Computed values

Mg2GeSiN4 (Pc, No. 7) (-0.75% uniaxial strain along [001]) was studied in GGA-PBE, where its strain energy equals 0.469 meV/atom and its uniaxial stress (+ tensile, − compressive) equals -1.648 GPa.

TaZrC2 (Pmm2, No. 25) (-0.5% biaxial strain in the (010) plane) was studied in GGA-PBE, where its DOS within ~0.2 eV of EF equals 0.659 states/eV per atom, its mean carrier speed at the Fermi energy equals 3.202 10⁵ m/s, its strain energy equals 1.118 meV/atom and its mean in-plane normal stress in the tension-positive convention equals -2.794 GPa.

TiSiC2 (P3m1) (-3% uniaxial strain along [0001]) was studied in GGA-PBE, where its theoretical electronic band gap equals 1.23 eV.

ordered Sc0.5Al0.5N (Pna21, No. 33) was studied in PET-OMat-S (machine-learned potential), where its energy relative to the P-3m1 phase equals -15.59 meV/atom.

Mg6O5S (P2/m, No. 10) (-2.25% uniaxial strain along [010]) was studied in GGA-PBEsol, where its length of lattice vector a equals 5.468 Å, its b equals 3.034 Å, its c-axis length equals 7.633 Å, its theoretical density equals 3.382 g cm⁻³, its nearest-neighbor distance averaged over all atoms equals 2.121 Å and its minimum first-shell distance around Mg equals 2.053 Å.

alpha-PbO2-type SnO2 (Pbcn, No. 60) was studied in HSE, where its theoretical electronic band gap equals 3.07 eV. Measurements on SnO2 (Pbcn) find a band gap of 3.74 eV (film, optical transmission).

B1 ZrN (+1.5% uniaxial strain along [001]) was studied in optB88-vdW, where its mean atomic volume equals 12.4 Å3/atom. Measurements on unstrained ZrN (Fm-3m) find a volume of 11.99 Å³/atom (diffraction).

Within PET-MAD-S 1.6 (machine-learned potential), Ga3PAs2 (Imm2, No. 44) is found to have a ΔHf of -0.46 eV/atom.

Within GGA-PBE, CsW3O9 (P6/mmm) is found to have a DOS within ~0.4 eV of EF of 0.122 states/eV per atom.

Al3Ga3In2N8 (Pm, No. 6) was studied in mBJ, where its electron band mass equals 0.28 m_0.

Within RPBE, AgTa (Cmmm, No. 65) (on the lattice of WAg) is found to have a theoretical electronic band gap of 0.00 eV.

PbIn2 (Fm-3m, No. 225) (on the lattice of Mg2Pb) was studied in GGA-PBE (remark: doubtful), where its DOS within ~0.2 eV of EF equals 0.223 states/eV per atom.